DFT results

At the DFT-PBEsol level, ScSnIO$_6$ (space group P312) (+2.4% biaxial strain in the (0001) plane) (remark: without LO-TO splitting) shows a top zone-centre optical mode of 594 cm^-1.
According to DFT (r2SCAN), Lu$_2$InSn$_3$O$_6$ (space group C2/m) has a B$_0$ of 117 GPa.
At the AM05 level, Ba$_2$In$_2$O$_5$ (space group P4/mmm) (remark: doubtful: the gap is so narrow that the bands may be crossed or inverted) shows a computed minimum vertical band gap of 0.602 eV. Measurements on Ba2In2O5 (Ima2) find an optical gap of 2.94 eV (at an unstated temperature, by diffuse reflectance spectroscopy, on a polycrystal).
At the DFT-PBEsol level, PdGa$_7$ (space group Fm-3m) (remark: without LO-TO splitting) shows a top zone-centre optical mode of 186 cm^-1.